Calculated properties

compound	symmetry	experiment	method	volume [Å³ per atom]
TmV17B36	P6/mmm	-	GGA-PBEsol	8
LaPd2 intermetallic	Cmcm	-	r²SCAN	21
sodium nickel rhodium silicide (Na2NiRh3Si4)	Pmm2	-	r2SCAN+rVV10	16
NaGdGe38Se32S8	P1	-	r²SCAN	25
ordered Ba0.2Ca0.8Te	R-3m	-	r2SCAN+rVV10	34
sodium thorium iridium silicide (Na2Th2Ir5Si5)	P4/nmm	-	r²SCAN	19
Ba2ZnO2F2	Cmce	-	r²SCAN	16
Cs2La6Au3Te12	Cmcm	-	r²SCAN	38
B2O3-II	-	B2O3 (P3121): volume 9.05 Å³/atom (diffraction)	HSE	7
PbLaMgTaO6	R3	-	r²SCAN	13
ordered K0.75Na0.25CuSe	P-3m1	-	optB86b-vdW	23
yttrium palladium boride (Y2Pd6B)	P4/mmm	-	r²SCAN	16
Ir2CuB2	P-3m1	-	r²SCAN	11
sodium dysprosium palladium oxide (NaDyPd6O8)	Pm-3	-	r²SCAN	12
CuHg3Be3AlTe8	P-4	-	r2SCAN+rVV10	28
Cu3AsTe4	P-43m	-	r²SCAN	26